Crystal  Space group  System  measured  Functional  Mean atomic volume [Å³ per atom]
AlIn2NAs2  P3m1  -  -  rev-vdW-DF2  22.2
LiAg2NbSe4  P-42m  -  -  DFT-LDA  26.8
AlTaO4 (aluminum orthotantalate)  Cmmm  -  AlTaO4 (C2/m): volume 11.73 Å³/atom (diffraction)  DFT-LDA  10.1
wurtzite beryllium monosulfide  P6_3mc  -  -  SevenNet-l3i5 (machine-learned potential)  14.6
ZnSe (zinc monoselenide)  -  +1.5% uniaxial strain along [110]  unstrained ZnSe (F-43m): volume 22.55 Å³/atom (diffraction)  LDA+U  21.3
Hg2CdMgTe4  P-42m  -  -  MACE-MPA-0 (machine-learned potential)  36.4
ScLuSe2BrCl  Pmm2  -  -  rVV10  27.5
Ir7NiTa4  C2/m  -2% biaxial strain in the (001) plane  -  PET-OMat-S (machine-learned potential)  14.9
Ca4N2BrI  R-3m  -  -  PET-MAD-S 1.6 (machine-learned potential)  21.6
TaTlK2Se4  I-42m  -2.4% biaxial strain in the (001) plane  -  r²SCAN  30.9
Ti2W  I4/mmm  -  -  HISS  16.7
B3 beryllium telluride  -  -0.5% uniaxial strain along [001]  -  PET-MAD-S 1.6 (machine-learned potential)  22.6